Formula  Space group  Functional  Mean atomic volume [Å³/atom]  lab value
TiVMoCu  F-43m  MACE-MPA-0 (machine-learned potential)  14  -
calcium metaniobate (CaNb2O6)  C2/m  r²SCAN  14  CaNb2O6 (Pbcn): volume = 12.41 Å³/atom (diffraction)
HfNb2RuN4  P3m1  r2SCAN+SOC  11  -
BaScAgTe2Se  Cmcm  PBEsol  27  -